* tetragonal Si5Sn (space group I-4m2, no. 119): vdW-DF3-opt2 (remark: doubtful: the gap is so narrow that the bands may be inverted) electron band mass 0.29 mₑ
* In2TaNbO8 (space group P2), -0.75% biaxial strain in the (010) plane: r2SCAN unit cell dimension a 4.814 angstrom, unit cell dimension b 5.844 angstrom, length of lattice vector c 5.123 angstrom, calculated density 7.277 g/cm3, average nearest-neighbor distance ⟨d_NN⟩ 1.955 angstrom, shortest Ta–neighbor distance in the first coordination shell 1.893 angstrom
* BeCd3S4 (space group P-43m), +0.5% biaxial strain in the (001) plane: BLYP+D3(BJ) calculated E_g^dir 1.741 eV
* hexagonal Y3NiAl5 (space group P-62m, no. 189): SevenNet-0 (machine-learned potential) Hill shear modulus 31.37 GPa, Young's modulus (Voigt–Reuss–Hill average) 82.82 GPa, C11 109.2 GPa, C12 57.22 GPa, C13 59.47 GPa, C33 121.0 GPa
* monoclinic Al2GaB2P5 (space group Cm, no. 8), +1.5% strain applied along the [010] axis: LDA strain energy 2.018 meV atom⁻¹, tension-positive uniaxial stress 2.656 GPa
* Pt7Te (space group Fm-3m): GFN1-xTB (tight binding) C11 194.0 GPa, C12 204.7 GPa, C44 -33.13 GPa
* tetragonal TaNbCo6Al4 (space group I4/mmm, no. 139): r2SCAN lowest zone-centre optic mode frequency (negative when imaginary) 106.1 cm⁻¹
* tetragonal BaSiCl4F2 (space group I4/mmm, no. 139): r2SCAN calculated density 2.418 g/cm3, average nearest-neighbor distance ⟨d_NN⟩ 2.063 angstrom, unit cell dimension a 7.453 angstrom, length of lattice vector c 8.535 angstrom, mean nearest-neighbor distance d_NN(F) 1.664 angstrom, mean nearest-neighbor distance d_NN(Cl) 2.227 angstrom
* hexagonal Ni2InSn (space group P63/mmc, no. 194): BEEF-vdW formation enthalpy -0.13 eV/atom
* monoclinic PbS (space group P21/m, no. 11): r2SCAN static k value 35.2 [measured: PbS (rock salt, Fm-3m): static permittivity 170 (low-frequency)]
* SeS3 (space group P1): RPA@r2SCAN ΔH_mix from the C2221 end members S and Se 13.83 meV atom⁻¹
* Pb4CdTe3Se2 (space group C2/m): B1WC (remark: doubtful: it includes the strain energy of another functional's geometry) ΔH_mix relative to Pb4CdTe5 (I4/m) and Pb4CdSe5 (I4/m) 19.76 meV atom⁻¹
* ZrTaP (space group P-62m): LDA calculated E_g 0.00 eV
* monoclinic Na2Sn2O5 (space group C2/m, no. 12): PBEsol formation enthalpy -1.53 eV/atom
* monoclinic Be2Zn2TeS3 (space group Cm, no. 8): PBEsol (remark: without LO-TO splitting) highest Γ-point phonon frequency 561 cm⁻¹
* hexagonal V2CGa (space group P63/mmc, no. 194): LDA (remark: doubtful: it includes the strain energy of another functional's geometry) formation enthalpy -0.59 eV/atom
* orthorhombic PdAg5 (space group Cmmm, no. 65), (100)-plane biaxial strain: +1.6%: EAM (force field) (remark: without LO-TO splitting) highest Γ-point phonon frequency 177 cm⁻¹
* CdHgSeTe (space group Pm), +1.6% uniaxial strain along [001]: r2SCAN (remark: without LO-TO splitting) highest Γ-point phonon frequency 168 cm⁻¹
* orthorhombic FeAs2 (space group Pnnm, no. 58), 4 GPa: r2SCAN Hill shear modulus 134.7 GPa, Young's modulus (Voigt–Reuss–Hill average) 319.8 GPa, VRH Poisson's ratio 0.187, longitudinal sound speed in the polycrystalline material 6.701 km/s, polycrystalline transverse sound velocity 4.158 km/s
* rhombohedral AgGeP (space group R3m, no. 160), with the lattice vectors of NaGeP: r2SCAN calculated E_g 0.00 eV
* tetragonal Rb2HgGeSe4 (space group I-42m, no. 121), (100)-plane biaxial strain: -0.5%: r2SCAN static k value 9.7
* cubic NiV (space group Pm-3m, no. 221): PET-OMat-S (machine-learned potential) (remark: doubtful: the cell is unstable against strain in DFT) C11 156.5 GPa, C12 193.7 GPa, C44 67.00 GPa
* BaSrCa2O4 (space group Cmmm): SCAN+rVV10 V/N 16.6 A^3/atom
* hexagonal ordered Hf2In0.5Al0.5 (space group P-6m2, no. 187): r2SCAN formation enthalpy -0.23 eV/atom
* GeTe2 (space group P-3m1): AM05 electronic density of states near the Fermi level (within about 0.2 eV) 0.590 states/eV per atom
* rhombohedral As4Se3 (space group R-3m, no. 166), 6 GPa: MACE-MPA-0+D3(BJ) (machine-learned potential) V/N 20.3 A^3/atom
* tetragonal TiTa2Nb3 (space group P4/mmm, no. 123), +3% strain applied along the [110] axis: PBEsol (remark: without LO-TO splitting) highest Γ-point phonon frequency 213 cm⁻¹
* cubic Zn6HfO8 (space group Fm-3m, no. 225): optPBE-vdW V/N 11.2 A^3/atom
* tetragonal CaYNi2 (space group P4/mmm, no. 123), with the lattice vectors of CaYPt2: SG4 electronic density of states near the Fermi level (within about 0.2 eV) 0.609 states/eV per atom, mean Fermi velocity ⟨v_F⟩ 4.377 10⁵ m/s
* trigonal V2Os (space group P-3m1, no. 164), with the lattice vectors of Nb2Os: PBEsol electronic density of states near the Fermi level (within about 0.2 eV) 0.732 states/eV per atom
* CaGeSeO6 (space group P312): PBEsol lowest zone-centre optic mode frequency (negative when imaginary) 185.1 cm⁻¹, average electronic part of the relative permittivity 3.693, orientationally averaged refractive index in the long-wavelength limit 1.922, optical birefringence (extraordinary minus ordinary) -0.197
* NbFeSb half-Heusler: evGW0@r2SCAN calculated E_g 0.22 eV [measured: band gap 0.41 eV (room-temperature FTIR reflectance)]